Benchmark for K2GaP2 (P21/c)

Volume
- calculated, r²SCAN+rVV10: 28.42 Å³/atom
- measured: 29.16 Å³/atom (diffraction)